Calculated properties

At the rev-vdW-DF2 level, NbS₄W [Pm] shows an energy of formation of -1.0 eV per atom.

According to r2SCAN, Pt₂SiTi [Pnma] has an energy of formation of -0.9 eV per atom.

According to HSE06, Ag₁₆B₈In₇S₃₂Sb [I-4] has an energy of formation of -0.4 eV per atom.

At the r2SCAN level, a Sᵢ center in GaNSc₃ [Pm-3m] shows a binding energy of one added S atom of 0.20 eV, a volume that one added S atom takes up of 16.5 Å³ and a change of the cell's net moment with one S atom added of 0.00 μB.

At the the study of a defect (r2SCAN, against HSE06's band edges) level, interstitial H in Ag3Cu3P2S8 [P1] shows a defect's formation energy in mid-gap, under the growth that favours it of 1.84 eV.

At the derived from a search for surface states (r2SCAN) level, AlN₂Sc [Pmc2₁] (remark: may differ on a face or cut of like energy) shows a share of the crystal's semilocal gap that the face keeps of 71 %.

According to r2SCAN, Rh₄₈SiW₂₃ [Pm] has a shear modulus of 143 GPa and a Young's modulus of 371 GPa.

At the r2SCAN level, Ca2Nb2O7 [Fd-3m] shows a volume of 13 Å³ per atom. Experiment gives it a volume of 12.56 Å³/atom (diffraction).

According to r2SCAN+rVV10, KLi₆O₆Ta [R-3m] has an energy of formation of -2.4 eV per atom.

At the r2SCAN level, Ge₂NiTm [Cmcm] shows an energy of formation of -0.7 eV per atom.

At the r2SCAN level, B2 RhSc shows a mean energy of a set of vacancies of 1.91 eV.

According to the study of adsorption in HSE06 (starting from r2SCAN's structures), the (2-1-14) surface of C₅V₆ [P3₁12] has an adsorption energy of O by HSE06 of -0.598 eV.